Simulation summary

According to HSE06 hybrid DFT, SnPb2SeTe2 (P3m1) has a theoretical smallest direct gap of 0.695 eV.

According to HSE06@PBE, SnSSe (P2/m) has a theoretical smallest direct gap of 1.606 eV.

At the GW (G0W0 from PBEsol) level, AlSb (F-43m) shows a theoretical smallest direct gap of 2.184 eV. Experiment gives AlSb (F-43m) a smallest direct gap of 2.22 eV (zincblende).

At the LAK level, PZT 50/50 (Pmm2, orthorhombic) shows a theoretical smallest direct gap of 2.953 eV.

At the r2SCAN meta-GGA level, HfTiO4 (P-421m) (+1% uniaxial strain along [100]) shows a theoretical smallest direct gap of 2.814 eV.

At the HSE06 hybrid DFT level, a sheet of SnPtS4 (+3% uniaxial strain along a shortest lattice vector) shows a theoretical smallest direct gap of 2.587 eV.

At the HSE06@PBE level, hexagonal diamond (carbon) shows a theoretical smallest direct gap of 6.316 eV. Measurements on C (diamond, Fd-3m) find a smallest direct gap of 7.4 eV (single crystal, 300 K, type IIa, optical).

According to HSE06 hybrid DFT, 2H-SiC (P63mc) (+3% biaxial strain in the (0001) plane, other dimensions held) has a theoretical smallest direct gap of 4.707 eV. Measurements on unstrained SiC (cubic, F-43m) find a smallest direct gap of 6.0 eV (300 K).

According to PBE0@PBE, NaNbN2 (R-3m, rhombohedral) (+2% uniaxial strain along [1-100]) has a theoretical smallest direct gap of 2.986 eV.

At the HSE06 hybrid DFT level, Cd4Se3Te (P3m1, trigonal) (+2.4% biaxial strain in the (0001) plane, other dimensions held) shows a theoretical smallest direct gap of 0.900 eV.

According to HSE06@PBE, lithium thiogallate (P2_1, monoclinic) (+1.2% uniaxial strain along [100]) has a theoretical smallest direct gap of 3.473 eV. When unstrained LiGaS2 (orthorhombic Pna21) is measured, the band gap is 4.15 eV (single crystal, optical absorption).

According to HSE06@PBE, InGaP2 (P3m1, trigonal) (+3% uniaxial strain along [11-20], other dimensions held) has a theoretical smallest direct gap of 1.211 eV. When unstrained Ga0.5In0.5P (alloy, F-43m) is measured, the band gap is 1.85 eV (direct).